ScNi2 in Fd-3m by DFT (LDA) -> volume 12.7 Å³/atom [lab value: volume 13.72 Å³/atom (diffraction)]